First-principles data

When Bi2 Lu3 P1 (No. 164) is calculated with SevenNet-0 (machine-learned potential), the formation energy is -1.0 eV/atom.
We ran r²SCAN on O6 Sc1 Y3 (No. 148) (biaxially strained by +2.25% in the (10-10) plane) and found that its computed electronic band gap is 4.9 eV.
When Ag2 Hg1 S1 Sn1 Te3 (No. 8) is calculated with GW (G0W0@r2SCAN) (remark: doubtful), the computed minimum direct energy gap is 0.256 eV.
We ran PET-OMAD-S+D3(BJ) (machine-learned potential) on Mg4 O16 Te3 W1 (No. 5) (biaxially strained by -1% in the (001) plane) and found that its volume is 11 Å³/atom.
When F6 Fe1 K1 (No. 148) is calculated with GGA-PBEsol, the volume is 14 Å³/atom.
We ran HSE on B1 Cu2 In1 Se4 (No. 5) and found that its photon energy at which the absorption coefficient reaches 10 μm⁻¹ is 2.624 eV, its R(589 nm) is 28.40 %, its real part of the complex refractive index at 589 nm is 3.264, its extinction coefficient at 589 nm is 0.230, its real part of the complex refractive index at 193 nm is 2.146 and its extinction coefficient at 193 nm is 1.785.
When rhombohedral bismuth ferrite (No. 161) (+4.5% [1-100]/[0001] shear strain) is calculated with r²SCAN, the mean nearest-neighbour distance is 2.003 Å, the shortest Fe nearest-neighbour distance is 1.936 Å and the longest Fe–neighbour distance in the first coordination sphere is 2.200 Å.
We ran PBEsol+DMFT on HfMoSn2Se8 (C2/m) (-2.25% biaxial strain in the (010) plane) and found that its largest long-lived d-shell local moment in the paramagnetic state is 1.321 Bohr magnetons, its largest instantaneous d-shell magnetic moment is 2.167 Bohr magnetons and its quasi-particle mass in units of the bare band mass is 1.950.
We ran G0W0+BSE on Bi1 Li1 O6 Si2 (No. 146) and found that its refractive index at 589 nm including excitonic effects is 2.153.
We ran GGA-PBEsol on Ti6NiAl (Pm-3) (remark: without LO-TO splitting) and found that its highest phonon wavenumber at q = 0 (without LO–TO splitting) is 323 1/cm.
We ran HSE on MoAlO2 (R-3m) and found that its computed electronic band gap is 0.0 eV.
We ran PET-MAD-S 1.6 (machine-learned potential) on Cd2 Hg2 S1 Se3 (No. 160) and found that its G_Hill is 13.72 GPa, its E_VRH is 37.72 GPa, its elastic modulus C11 is 73.05 GPa, its elastic modulus C12 is 40.00 GPa, its elastic modulus C13 is 36.50 GPa and its elastic modulus C33 is 78.27 GPa.
We ran SevenNet-0 (machine-learned potential) on rocksalt nickel oxide (biaxially strained by +1.6% in the (001) plane) (remark: not the ground state) and found that its frequency of the lowest Γ-point optical mode (negative values denote imaginary frequencies) is 247.1 1/cm.
When MoOCl4 (I4) is calculated with r2SCAN+rVV10, the K0 is 16 GPa.
When Ni8Al (I4/mmm) is calculated with MACE-MPA-0 (machine-learned potential), the frequency of the lowest Γ-point optical mode (negative values denote imaginary frequencies) is 162.3 1/cm.
In experiments on Ga1 U1 (Cmcm), the volume is 21.03 Å³/atom (diffraction). We ran r²SCAN on Ga1 U1 (No. 65) (relaxed from Cmcm) (remark: doubtful) and found that its volume is 20 Å³/atom.
We ran GGA-PBEsol on As4 Ga2 Mg1 Si1 (No. 40) and found that its formation energy is -0.2 eV/atom.
When Ge2 Hf1 Ta2 (No. 127) (ε = +2% along [110], all other strain components zero) is calculated with PET-OMat-S (machine-learned potential), the strain energy is 5.714 meV atom⁻¹ and the σ_uniaxial (tensile > 0) is 5.116 GPa.
We ran LDA on CsSnBiBr6 (P-31c) and found that its CBM effective mass is 0.63 m₀.
Measurements on LuPO4 (I41/amd) find a density of 6.53 g/cm³. We ran GGA-PBEsol on LuPO4 (P4/nbm) and found that its density ρ is 7.211 g/cm3, its mean nearest-neighbour distance is 1.691 Å, its unit-cell edge length a is 5.334 Å, its unit-cell parameter c is 4.370 Å and its ⟨d⟩ from the P site to its 4 NNs is 1.563 Å.
We ran SevenNet-0 (machine-learned potential) on LuHOSe (P21/m) (remark: without LO-TO splitting) and found that its highest phonon wavenumber at q = 0 (without LO–TO splitting) is 3618 1/cm.
When Au2 Li2 S1 Se1 (No. 12) (biaxially strained by +1% in the (010) plane) is calculated with GGA-PBEsol, the strain energy is 0.476 meV atom⁻¹ and the average in-plane stress (σxx + σyy)/2 (tensile > 0) is 0.359 GPa.
When La2YO2 (I4/mmm) is calculated with PET-OMat-S (machine-learned potential), the volume is 29 Å³/atom.
We ran PBEsol+DMFT on C2 Mo1 N3 Ti4 (No. 160) and found that its computed electronic band gap is 0.0 eV.
We ran r²SCAN on Ge2 Hf2 O10 Ti1 (No. 160) (lattice fixed to that of Hf2Zr2TiO10) and found that its computed minimum direct energy gap is 1.945 eV.
When S3 Se1 Ti1 V1 (No. 6) is calculated with PBEsol+DMFT, the largest long-lived d-shell local moment in the paramagnetic state is 0.727 Bohr magnetons, the largest instantaneous d-shell magnetic moment is 1.888 Bohr magnetons and the quasi-particle mass in units of the bare band mass is 1.551.
When Ca1 Cl4 Ni1 (No. 140) is calculated with HSE, the density ρ is 2.955 g/cm3, the mean nearest-neighbour distance is 2.321 Å, the unit-cell edge length a is 6.689 Å, the unit-cell parameter c is 12.09 Å and the ⟨d⟩ from the Ni site to its 4 NNs is 2.205 Å.
When Ga7AlSe5S3 (P3m1) (+4.5% shear strain between [1-100] and [11-20]) is calculated with rev-vdW-DF2, the computed electronic band gap is 1.0 eV.
When Al1 As1 Hf3 (No. 63) is calculated with HSE, the volume is 21 Å³/atom.
We ran rSCAN on Al1 Br6 Sr1 (No. 225) and found that its density of states N(E) averaged over approximately EF ± 0.2 eV is 1.139 states/eV per atom.
When C5H6O2 (No. 14) (at p = 4.5 GPa) is calculated with r2SCAN+D3(BJ), the longest C–neighbour distance in the first coordination sphere is 1.452 Å and the volumetric strain is -16.83 %.
When Sc4RuCo (I422) (at 6 GPa) is calculated with GGA-PBEsol, the density of states N(E) averaged over approximately EF ± 0.2 eV is 1.010 states/eV per atom.